First-principles data

r2SCAN run on MgV₆O₁₅ [Cm, No. 8] finished: cell volume per atom = 12 Å3/atom
Eliashberg theory (on r2SCAN's linear response, with PBEsol's spin-orbit correction) run on HfZr₂N₃ [P3̄m1, No. 164], spin-orbit: if heavy finished: superconducting transition temperature from isotropic Eliashberg theory = 13.3 K, superconducting transition temperature from anisotropic Eliashberg theory in r2SCAN, including any correction for spin-orbit coupling = 14.0 K, electron-phonon coupling strength = 0.86, logarithmic average phonon frequency ω_log in r2SCAN, including any spin-orbit correction = 27.4 meV, electronic heat capacity coefficient calculated with r2SCAN, after any correction for spin-orbit interaction = 8.31 mJ/(mol K²), clean-limit London penetration depth (r2SCAN, with any spin-orbit correction) = 33 nm
r2SCAN run on Mg₂ZrAlB₈ [P6/mmm, No. 191] finished: ρ_calc = 3.70 g/cm^3, energy relative to competing phases = 16 meV atom⁻¹, cohesive energy per atom = 5.57 eV atom⁻¹, N(E_F) = 0.12 per eV per atom
r2SCAN run on Hf₃TiAl₃ [P6mm, No. 183] finished: shear modulus μ = 97 GPa, Young's modulus = 231 GPa
PBEsol, with the gap widened to HSE06's run on ScSbTe₃ [Pnma, No. 62] finished: high-frequency dielectric constant with the band gap corrected to the HSE06 value = 15.2, static relative permittivity ε_r with the bandgap opened to match HSE06 = 27.9
r2SCAN run on ThPtSi₃ [I4mm, No. 107] finished: formation energy = -0.8 eV atom⁻¹
r2SCAN run on Nb₇Bi [Pm3̄, No. 200], (210) surface plane finished: surface energy σ = 2.2 J/m²
r2SCAN run on Ni2OsIr2 [C2/m] finished: ρ_calc = 18.02 g/cm^3, energy relative to competing phases = 58 meV atom⁻¹, cohesive energy per atom = 6.29 eV atom⁻¹, N(E_F) = 0.93 per eV per atom
HSE06 run on Mg₃VSe₄ [Pm3̄m, No. 221] finished: computed smallest direct gap = 2.67 eV, bandgap calculated with spin–orbit coupling (SOC) = 2.54 eV
r2SCAN run on Y₃ScO₆ [Ia3̄, No. 206] finished: smallest zone-centre mode Grüneisen parameter γ_i (ω > 50 cm⁻¹) = -0.14, Gruneisen parameter of the highest-frequency Gamma-point phonon = 1.36, dω/dP of the highest-frequency Γ-point mode = 5.35 cm⁻¹ per GPa, ω_max(Γ) without LO-TO splitting = 604 cm-1, frequency–pressure slope of the highest-lying Raman line = 5.35 cm⁻¹ per GPa, bulk modulus under hydrostatic pressure = 154 GPa
r2SCAN run on KBaAu₄ [P6/mmm, No. 191] finished: formation energy = -0.6 eV atom⁻¹
r2SCAN run on NbGe2 [I4/mmm] finished: formation energy = -0.2 eV atom⁻¹; vs experiment: NbGe2 (hexagonal, P6222): formation enthalpy = -87.1 kJ/mol (298 K, derived from disproportionation temperature and thermodynamic data)
r2SCAN run on TlAlO3 [P63/mmc] finished: ρ_calc = 7.98 g/cm^3, energy relative to competing phases = 93 meV atom⁻¹, cohesive energy per atom = 4.79 eV atom⁻¹
r2SCAN run on Li₂Zr₂Rh₂TlSb [P4̄m2, No. 115] finished: formation energy = -0.7 eV atom⁻¹
r2SCAN+rVV10 run on DyScSe₃ [Pnma, No. 62] finished: ρ_calc = 6.18 g/cm^3, energy relative to competing phases = 6 meV atom⁻¹
r2SCAN run on Hf4Ni4GaGe2Sb [I-42m] finished: B_0 = 150 GPa
HSE06 run on CuP2 [P21/c], temperature: 300 finished: highest principal lattice thermal conductivity at 300 K from the Peierls–Boltzmann equation with the HSE06 hybrid functional = 3.98 W/m·K, isotopically pure mean κ_L at 300 K (HSE06, BTE) = 3.30 W/m·K, fractional four-phonon scattering rate Γ_4/Γ_tot of heat-carrying phonons at 300 K from the HSE06 Boltzmann transport equation (BTE) = 17.0 %, phonon MFP at 50% of cumulative κ_L at 300 K from the HSE06 Boltzmann transport equation = 61.2 nm, κ_ph(300 K) along a from HSE06 Boltzmann transport calculations = 3.42 W/m·K, b-axis lattice thermal conductivity at 300 K (HSE06, phonon BTE) = 3.11 W/m·K; vs experiment: thermal conductivity = 4.66 W/(m K) (single crystal, in the basal plane, 300 K, less the electrons' part, steady-state comparative method)
r2SCAN run on Ti₃SnC₂ MAX phase [P6₃/mmc, No. 194] finished: ρ_calc = 5.97 g/cm^3, energy relative to competing phases = -16 meV atom⁻¹, cohesive energy per atom = 6.32 eV atom⁻¹, N(E_F) = 0.33 per eV per atom; vs experiment: density = 5.95 g/cm³ (theoretical density from lattice parameters)
HSE06 run on CsNbO₃ [R3̄, No. 148] finished: computed smallest direct gap = 5.38 eV, bandgap calculated with spin–orbit coupling (SOC) = 5.29 eV, ρ_calc = 4.95 g/cm^3, energy relative to competing phases = 46 meV atom⁻¹
DD-RSH-CAM with spin-orbit coupling run on K₂TaAsO₆ [Fm3̄m, No. 225] finished: computed band gap = 5.0 eV
r2SCAN run on Na3CaSi8 [P-4m2] finished: formation energy = 0.0 eV atom⁻¹
r2SCAN+U run on Na5Cu3Ti4O12 [C2/m], window: 50 140 (remark: with a line 92% as strong at 109 cm⁻¹) finished: position of the strongest infrared absorption line in the range 50 to 140 cm⁻¹ = 103 cm-1
r2SCAN+U run on LiMnAlF6 [P321], (11-20) surface (remark: may be polar) finished: surface energy σ = 0.9 J/m²
HSE06 run on Hg2Ta2O7 [Fd-3m] finished: cell volume per atom = 13 Å3/atom
r2SCAN+rVV10 run on Si7C9 [P3m1] finished: ρ_calc = 3.25 g/cm^3, energy relative to competing phases = 203 meV atom⁻¹, cohesive energy per atom = 6.52 eV atom⁻¹
Boltzmann equation in r2SCAN+rVV10 run on BeCP₂ [I4̄2d, No. 122], temperature: 300 finished: direction-averaged lattice thermal conductivity κ_L at 300 K from dispersion-corrected r2SCAN = 148.4 W/m·K, smallest principal value of the lattice thermal conductivity tensor at 300 K from the Boltzmann transport equation with r²SCAN = 146.96 W/m·K, anisotropy factor κ_lat(max)/κ_lat(min) at T = 300 K from the BTE with the r2SCAN meta-GGA = 1.03, mean relative phonon linewidth at 300 K (BTE, r2SCAN) = 0.27 %, proportion of κ_L due to wave-like phonon tunnelling at 300 K (Boltzmann equation, r2SCAN) = 0.33 %
r2SCAN+rVV10 run on Cs₂TeSe₂ [Cmc2₁, No. 36], (112) surface plane finished: surface energy σ = 0.3 J/m²
HSE06 run on Cs₃SrSiS₄Br [P2₁/c, No. 14] finished: computed smallest direct gap = 4.01 eV, bandgap calculated with spin–orbit coupling (SOC) = 3.98 eV
r2SCAN+U run on NaBiFeTaO₆ [R3, No. 146] (remark: without LO-TO splitting) finished: highest optical phonon frequency at Γ = 823 cm-1
HSE06 run on MgW₃O₈ [P1̄, No. 2] finished: computed band gap = 0.0 eV
r2SCAN run on MnNiAs [Pnma, No. 62] finished: formation energy = -0.4 eV atom⁻¹
r2SCAN+rVV10 run on TlAuS₂ [I4̄2d, No. 122], (001) surface plane (remark: perhaps lowered by a distortion) finished: surface energy σ = 0.3 J/m²